HP-clinoenstatite MgO3Si, under an applied pressure of 2 GPa by DD-PBE0 → calculated smallest direct gap 8.779 eV; vs observed: MgO3Si (enstatite, Pbca) at ambient pressure: band gap 8.8 eV (300 K, normal-incidence specular reflectance)
monoclinic Nb6W in C2/m, no. 12 by GFN1-xTB (tight binding) → arithmetic mean of the Voigt and Reuss shear moduli 47.43 GPa, E_Hill 124.2 GPa, ν (Hill average) 0.309, longitudinal sound velocity vl (polycrystalline) 4.244 km s⁻¹, polycrystalline shear wave velocity 2.231 km s⁻¹, elastic Debye temperature θD 281.1 K
cubic NPtV3 in Pm-3m, no. 221 by GGA-PBEsol → volume 11.8 Å³ per atom
cubic Ba2O6PtTi in Fm-3m, no. 225 by GGA-PBEsol → formation energy -2.45 eV atom⁻¹
MgGeAsP in I212121 by DFT-LDA → formation energy -0.27 eV atom⁻¹
Zr3N2 in R-3m, +2.4% uniaxial strain along [1-100] by GGA-PBEsol → lowest zone-center optical phonon frequency (negative if imaginary) 90.49 cm⁻¹
A15 Cr3Pt in Pm-3n, no. 223, under an applied pressure of 1.5 GPa by PET-MAD-S 1.6 (machine-learned potential) → volume 12.4 Å³ per atom; vs observed: Cr3Pt (Pm-3n) at ambient pressure: volume 13.08 Å³/atom (diffraction)
orthorhombic Nb2NiSi2 in Immm, no. 71 by r²SCAN → lowest zone-center optical phonon frequency (negative if imaginary) 123.7 cm⁻¹
cubic Rh7V in Fm-3m, no. 225 by HSE → volume 13.4 Å³ per atom
rhombohedral CMgTi2 in R3m, no. 160 by HSE → lowest zone-center optical phonon frequency (negative if imaginary) 114.5 cm⁻¹
SrLaAg2As2 in P-3m1 by r²SCAN → phonon-induced electrical resistivity parallel to the basal plane at 300 K 66.72 uOhm cm, c-axis resistivity due to electron-phonon scattering at 300 K 309.7 uOhm cm, e-ph coupling constant 0.472, average distance an electron travels between collisions at 300 K 3.682 nm
monoclinic AsNaS2 in C2/c, no. 15 by DFT-LDA → calculated band gap 0.81 eV; vs observed: AsNaS2 (P21/c): band gap 2.23 eV
monoclinic Ba2Co3Cu2Ir in Pm, no. 6 by HSE (remark: doubtful) → formation energy -0.03 eV atom⁻¹
orthorhombic ordered CsMg0.5Cd0.5As0.75P0.25 in Fmm2, no. 42 by HSE → density ρ 4.669 g cm⁻³, mean distance to the closest neighbouring atom 3.019 Å, length of lattice vector a 9.223 Å, unit cell dimension b 9.227 Å, length of lattice vector c 17.73 Å, average distance d_avg from P to the 4 nearest atoms 2.698 Å
tetragonal CdPbSb4Sn2 in I-4, no. 82 by SCAN+rVV10 → volume 36.9 Å³ per atom
trigonal Al9MoRhW in P312, no. 149 by GGA-PBEsol (remark: without LO-TO splitting) → maximum zone-center phonon frequency (no LO-TO splitting) 384 cm⁻¹